{"compound": "FeIr4SnZn2", "space_group": "P4/mmm", "method": "v2-sregTM", "density of electronic states g(E) within roughly 0.2 eV on either side of the Fermi level [states/eV per atom]": 0.201, "spin polarisation of the electronic states near the Fermi level [%]": 31.89, "max. atomic spin moment ms [μ_B]": 3.229}
{"compound": "Cs2F6Ge", "space_group": "Fm-3m", "experiment": "volume = 20.18 Å³/atom (diffraction)", "method": "PET-MAD-S 1.6+D3(BJ) (machine-learned potential)", "atomic volume [Å³ per atom]": 19.7}